Simulation summary

We ran SevenNet-l3i5 (machine-learned potential) on a carbon-on-nitrogen substitution (CN) (site 4 of 4) in alpha-Si3N4 (1 in 16) and found that its ΔE_sub is 3.77 eV. We ran PET-OMat-S (machine-learned potential) on a silicon-on-carbon substitution (SiC) (site 1 of 2) in Nb2TiC3 (space group C2/m) (1 in 15) and found that its ΔE_sub is 2.59 eV. We ran r2SCAN meta-GGA on In2NAs (space group R3m) and found that its electronic density of states near the Fermi level (within about 0.2 eV) is 0.163 states/eV per atom. When a nitrogen-on-oxygen substitution (NO) (site 5 of 6) in ordered W0.75Mo0.25O3 (space group P4mm) (8.33% N) is calculated with HSE03, the calculated max. energy gap near E_F is 0.584 eV, the calculated energy of the lowest unoccupied state relative to the highest occupied state is 0.000 eV, the cell spin magnetic moment is 1 μ_B and the maximum spin magnetic moment on a single atom is 0.452 μ_B. We ran DFT (PBEsol) on V2B3 (space group Cmcm) and found that its electronic density of states near the Fermi level (within about 0.4 eV) is 0.396 states/eV per atom. When B11 TiCu (001) (11.8 Å film) is calculated with DFT (PBEsol), the WF is 3.37 eV. We ran PBE+D3 on ordered Hg0.5Zn0.5Te (11-20) (space group P3m1) (6.7 Å film) (remark: doubtful: it includes the strain energy of another functional's geometry) and found that its E_surf is 0.29 J/m^2. When Al3GaPBi2Sb (space group Cm) is calculated with PBEsol+D3 (remark: doubtful: it includes the strain energy of another functional's geometry), the ΔH_f is -0.07 eV atom⁻¹. When the (11-20) surface of SnGe (space group P3m1) (6.5 Å film, hydrogen-capped) is calculated with DFT (PBEsol), the calculated energy gap is 0.81 eV. When a film with its surfaces parallel to the (0001) planes of Zn (about 7 Å thick, with Ag for the outermost Zn) is calculated with DFT (PBE), the average distance from each atom to its closest neighbor is 2.633 Å, the thickness d from the bottommost to the topmost atom is 5.362 Å and the nearest-neighbour separation between a substitutional atom and the host film is 3.082 Å. We ran SevenNet-0 (machine-learned potential) on TiNb2Al9 (space group C2/m) and found that its ΔH_f is -0.41 eV atom⁻¹. When a tin-on-bismuth substitution (SnBi) in BiTaS4 (space group P-6m2) (1 in 4) is calculated with PBE+D3(BJ), the ΔE_sub is -0.98 eV. When a film with its surfaces parallel to the (001) planes of TiGeSi (about 9 Å thick (on the ordered crystal's own axes)) is calculated with DFT (PBEsol), the calculated energy gap is 0.00 eV. We ran PET-OMAD-S (machine-learned potential) on Pb4SnSe5 (space group R-3m) and found that its mean atomic volume is 28.0 Å3/atom. When Sc2AsPO8 (space group I-4m2) is calculated with SevenNet-l3i5 (machine-learned potential), the G_VRH is 68.50 GPa, the Hill-averaged Young's modulus is 178.0 GPa, the frequency of the highest optical mode at Γ in the computed cell is 1006 cm^-1, the excess enthalpy over a mechanical mixture of I41/amd ScPO4 and I41/amd ScAsO4 is 3.961 meV atom⁻¹, the polycrystalline Poisson's ratio ν (Hill average) is 0.299 and the speed of sound (longitudinal, polycrystalline) is 7.812 km/s. We ran WC on L12-ordered Au3Cu (111) (4.6 Å film) (remark: doubtful: it includes the strain energy of another functional's geometry) and found that its E_surf is 1.05 J/m^2. When ordered Sc0.5In0.5N (11-20) (space group P3m1) (3.5 Å film) is calculated with PW91, the CBM depth below vacuum is 2.99 eV. We ran DFT (PBEsol) on a neutral lithium-on-sodium antisite defect (LiNa) in NaLiTa2O6 (space group R3) (40-atom cell, from the pure elements) and found that its defect formation energy is -0.26 eV. When a 2D form of ordered GaTe0.5Se0.5 (space group P63mc) (4 layers) is calculated with r2SCAN+D3(BJ), the cleaving energy is 0.28 J/m^2. We ran r2SCAN meta-GGA on Na2SrCdSb2 (space group Pmc21) and found that its G_VRH is 16.11 GPa, its Hill-averaged Young's modulus is 41.29 GPa, its polycrystalline Poisson's ratio ν (Hill average) is 0.282, its speed of sound (longitudinal, polycrystalline) is 3.402 km/s, its aggregate shear-wave velocity V_S is 1.875 km/s and its θ_D from the mean sound velocity is 201.2 K. When Mn4Ru2SiGe (space group P-4m2) is calculated with DFT (PBEsol) (remark: doubtful: the average over energy may be far from the value at the Fermi level itself, and can even change the other way), the spin polarization P close to the Fermi level is 72.92 %. When WMo2 (001) (space group I4/mmm) (4.7 Å film) is calculated with DFT-LDA, the electronic density of states near the Fermi level (within about 0.2 eV) is 2.034 states/eV per atom. We ran DFT-LDA on a 2D form of GeCr2SiTe6 (space group R3) (2 layers) (remark: doubtful: the gap is so narrow that the bands may be crossed or inverted) and found that its calculated energy gap is 0.14 eV. We ran DFT (PBE) on a tellurium-on-bromine substitution (TeBr) in Na4AsBr (space group I4/mmm) (1 in 4) and found that its calculated energy of the lowest unoccupied state relative to the highest occupied state is 0.000 eV. We ran DFT (PBEsol) on a gallium-on-zinc substitution (GaZn) in CdZnTi2O6 (space group R3) (1 in 4) and found that its maximum spin magnetic moment on a single atom is 0.107 μ_B. We ran DFT (PBEsol) on the (001) surface of CrSb2 (space group Pnnm) (6.3 Å film) and found that its WF is 4.24 eV. We ran DFT (PBE) on MoTe2 (space group Pa-3) and found that its ΔH_f is 0.10 eV atom⁻¹. In the lab, MoTe2 (P21/m) shows a formation enthalpy of -84 kJ/mol (powder, 298.15 K, quoted from O'Hare and Hope). We ran DFT (PBE) on a neutral O vacancy (site 1 of 8) in Mg2GaAl3O8 (space group Cm) (28-atom cell, from the pure elements) (remark: doubtful: it includes the strain energy of another functional's geometry) and found that its defect formation energy is 6.22 eV. When Rb2S3 (100) (space group Cmc21) (7.4 Å film) is calculated with DFT (PBEsol), the VBM depth below vacuum is 4.47 eV. When a nitrogen-on-oxygen substitution (NO) in CuO (space group P42/mmc) (1 in 16) is calculated with DFT-LDA, the ΔE_sub is 2.60 eV. When the (001) surface of MoGe (space group P213) (5.0 Å film) is calculated with DFT (PBE), the E_surf is 1.47 J/m^2. When GaAl2As2P (010) (space group Cm) (8.0 Å film) is calculated with DFT (PBE), the CBM depth below vacuum is 4.14 eV.